DFT results

According to r²SCAN, a neutral vacant Sn site in ordered Sn0.25Si0.75 (Pmn21) (32-site supercell) has an average nearest-neighbor outward relaxation at the defect site of -0.311 Å and a maximum atomic displacement in the host lattice of 0.650 Å.
According to LDA, rock salt indium mononitride (001) (9.3 Å thick) has an electronic density of states near the Fermi level (within about 0.2 eV) of 0.085 states/eV per atom.
According to PBEsol, Al2 Ga2 O8 Si1 (C2/m) has an effective mass of electrons of 0.38 mₑ.
At the HSE06 level, Si substituting for P in a sheet of MgP2SnS6 (1 in 6) shows a computed largest spacing between adjacent energy levels near the Fermi level of 2.114 eV, a total magnetic moment per cell of 1 μ_B and a largest local magnetic moment (spin contribution) of 0.059 μ_B.
According to SevenNet-l3i5 (machine-learned potential), Se substituting for N (next to 4 Hf and 2 Zr) in ordered Hf0.5Zr0.5N (P4/mmm) (on 1 of 16 sublattice sites) has an energy of substitution of 3.8 eV.
At the r2SCAN+rVV10 level, FePd (iron palladium) (P63/mmc) shows an electronic density of states near the Fermi level (within about 0.2 eV) of 0.920 states/eV per atom, an average band velocity magnitude at EF of 3.615 10⁵ m/s, a near-EF spin polarization of -72.51 % and a largest local magnetic moment (spin contribution) of 3.097 μ_B. In the lab, FePd (CuAu type, P4/mmm) shows an ordered moment of 2.9 μB (for Fe, ordered state).
At the LDA level, CsCl-type IrAl (110) (4.2 Å thick) shows a surface energy σ of 2.5 J/m2.
According to PBEsol, a neutral vacant Ta site in zirconium tantalum cobalt silicide (Zr2TaCo2Si3) (Cmc21) (48-site supercell) has an average nearest-neighbor outward relaxation at the defect site of -0.033 Å and a maximum atomic displacement in the host lattice of 0.156 Å.
At the PBEsol level, MgCdZnO3 (P21/m) shows a bulk modulus of 157 GPa.
At the PBEsol level, GaAl3Sb4 (Pm) shows a mean atomic volume of 29 A^3/atom.
At the revTPSS level, Si substituting for Sb (next to 3 Ge and 1 Hg) in Ge1 Hg1 Sb2 (R3m) (12.5% Si substitution) (remark: doubtful: the k-mesh, or the interpolation on it, may be too coarse) shows an electronic density of states near the Fermi level (within about 0.4 eV) of 0.310 states/eV per atom.
According to LDA, niobium tungsten selenide (NbW3Se8) (Pm) has an electronic density of states near the Fermi level (within about 0.4 eV) of 0.369 states/eV per atom.
According to PBEsol, ordered Sc0.8Al0.2N (I4/mmm) has a minimum optical phonon frequency ω_min at the Γ point (imaginary modes negative) of 59.63 cm-1.
At the PBE0@PBE level, a neutral Ca-on-Zn antisite in CaZn2P2 (P-3m1) (30-atom cell) shows a computed largest spacing between adjacent energy levels near the Fermi level of 2.326 eV and a computed electronic gap between occupied and empty levels of 2.326 eV.
At the PBEsol level, zinc blende aluminum monophosphide (110) (F-43m) (11.7 Å thick) shows a computed Eg of 1.2 eV. When bulk AlP (F-43m) is measured, the band gap is 2.45 eV (300 K, indirect absorption edge).
At the PBEsol level, vanadium substituting for Ti in rutile (titanium(IV) oxide) (on 1 of 8 sublattice sites) shows a unit cell dimension a of 4.599 Å, a c-axis lattice parameter of 2.939 Å, an average bond length at the dopant site (6 nearest neighbors) of 1.947 Å and a relative change in volume per atom of -0.222 %.
According to LDA, the (010) surface of In3Ga2P3As2 (Imm2) (6.1 Å film) has an ionisation energy of 5.1 eV.
According to PBEsol, ordered Ge0.5Si0.5O2 (010) (Cmmm) (12.4 Å thick) has a computed Eg of 2.1 eV.
According to PBE, niobium vanadium oxide (NbVO5) (Pmn21) has a mean atomic volume of 14 A^3/atom.
According to PBEsol, Al3 As2 In3 P1 Sb3 (Cm) has an average distance from P to its 4 nearest neighbors of 2.484 Å and an average distance from Sb to its 4 nearest neighbors of 2.724 Å.
According to PBE, a neutral vacant In site in indium gallium aluminum nitride (InGaAl2N4) (P-42m) (32-site supercell) has a total magnetic moment per cell of 3.001 μ_B and a largest local magnetic moment (spin contribution) of 0.435 μ_B.
At the r²SCAN level, Sn substituting for Ga (4-fold site) in monoclinic gallia (12.5% Sn substitution) shows a unit cell dimension a of 12.43 Å, a unit cell dimension b of 3.084 Å, a c-axis lattice parameter of 6.006 Å, an average bond length at the dopant site (4 nearest neighbors) of 2.017 Å and a relative change in volume per atom of 5.169 %.
According to r²SCAN, the (100) surface of HfO2 (hafnium dioxide) (Pca21) (10.4 Å thick) (remark: doubtful: it includes the strain energy of another functional's geometry) has a surface energy σ of 1.6 J/m2.
At the LDA level, the (001) surface of Ag-Cu compound AgCu6 (C2/m) (5.7 Å thick) shows an electronic density of states near the Fermi level (within about 0.2 eV) of 0.311 states/eV per atom.